Within PBE, N at the O position (NO) (next to 2 Ru and 1 W) in WRuO₄ [No. 65] (-2% equibiaxial strain parallel to (010), a {110} plane of the underlying tetragonal lattice, N doping level 12.5%) (remark: doubtful: the average over energy may be far from the value at the Fermi level itself, and can even change the other way) is found to have an average DOS within approximately ±0.4 eV of the Fermi level of 0.477 states/eV per atom.

A 2D sheet of monoclinic indium monoselenide (number of layers: 3) was studied in PBE+D3(BJ), where its ionization potential (IP) equals 5.46 eV.

Ag₂Cr₃SeS₅Te [No. 143] was studied in MACE-MPA-0 (machine-learned potential), where its volume equals 18.0 Å3/atom.

Within HSE06@PBE, the (111) surface of vacancy-ordered double perovskite cesium tin(IV) chloride [No. 225] (slab thickness = 12.4 Å) is found to have a CBM depth below vacuum of 3.60 eV.

Sb₂S₃ (antimony sulfide) [No. 166] was studied in PBE+D3(BJ), where its volume equals 23.6 Å3/atom. Experimentally, Sb2S3 (Pnma) has a volume of 24.25 Å³/atom (diffraction).

The (100) surface of ZrLiSiAs [P4/nmm] (7.3 Å film) was studied in PBE, where its vacuum work function equals 3.96 eV.

Within PBE+D3(BJ), a neutral Ti vacancy in beta-TiCl3 [P63/mcm] (24-atom cell) is found to have a mean outward displacement of first-shell atoms from the defect site of 0.047 Å and a maximum host-atom displacement of 0.363 Å.

Within PBEsol, the (11-20) surface of VNbN2 [P-6m2] (8.5 Å film) is found to have a calculated energy gap of 0.00 eV.

The (100) surface of In₂AlAs₂Sb [No. 44] (slab thickness = 4.4 Å) was studied in RPBE, where its calculated energy gap equals 1.35 eV.

Within PBEsol, the (010) surface of WSiC₂ [No. 31] (slab thickness = 6.6 Å) is found to have an average DOS within approximately ±0.2 eV of the Fermi level of 1.008 states/eV per atom.

orthorhombic palladium disulfide [No. 61] was studied in LDA (remark: doubtful: it includes the strain energy of another functional's geometry), where its heat of formation equals -0.42 eV/atom. Experimentally, it has a formation enthalpy of -19.4 kcal/mol (298 K).

Within rev-vdW-DF2, As at the S position (AsS) (3-fold site) in PbZnS₂ [No. 160] (1 out of 14) is found to have a substitution energy E_sub of 2.19 eV.

Within PBEsol, the (110) surface of Ti2MoAl [Fm-3m] (8.9 Å film) is found to have a calculated energy gap of 0.00 eV.

A neutral vacancy on the Cs sublattice (VCs) in Cs₂FCl [No. 166] (28-atom supercell, -1.2% in-plane biaxial strain, (0001)-oriented in the ordered crystal's frame) was studied in PBEsol, where its mean outward displacement of first-shell atoms from the defect site equals 0.269 Å and its maximum host-atom displacement equals 0.352 Å.

The (11-20) surface of PbMgSe₂ [No. 166] (slab thickness = 4.1 Å) was studied in r²SCAN, where its surface energy γ equals 0.25 J m-2.

Within PBE, Cs7K5In2As6 [Pm] is found to have an avg. distance from Cs to its 11 NNs of 3.998 Å and an avg. distance from K to its 11 NNs of 3.873 Å.

A 2D sheet of BiSb₃Se₄Te₂ [No. 6] (1L) was studied in PBE+D3(BJ), where its heat of formation equals -0.15 eV/atom.

The (100) surface of rutile chromium dioxide [No. 136] (slab thickness = 6.6 Å) was studied in MACE-MPA-0 (machine-learned potential), where its surface energy γ equals 0.95 J m-2.

Within PBE, CsCl-type MgRh [Pm-3m] (remark: doubtful: it includes the strain energy of another functional's geometry) is found to have a heat of formation of -0.33 eV/atom.

The (11-20) surface of Ga₃PAsSb [No. 156] (slab thickness = 4.1 Å) was studied in PBEsol, where its average distance from each atom to its closest neighbor equals 2.383 Å, its geometric slab thickness excluding atomic radii equals 3.012 Å and its shortest nearest-neighbor distance equals 2.290 Å.

6H-zinc sulphide was studied in WC, where its calculated largest gap near EF equals 2.360 eV and its calculated highest occupied to lowest unoccupied eigenvalue gap equals 2.360 eV. As measured, it has a band gap of 3.84 eV (6H).

Within LAK, VZr2NbO8 [I-4] is found to have a calculated energy gap of 0.98 eV.

Within PBE+D3(BJ), a 2D sheet of MoSSe [No. 164] (number of layers: 3) (remark: doubtful) is found to have a CBM depth below vacuum of 3.87 eV.

The (111) surface of CaF2-type nickel disilicide (slab thickness = 15.6 Å) was studied in PBEsol, where its surface energy γ equals 1.23 J m-2.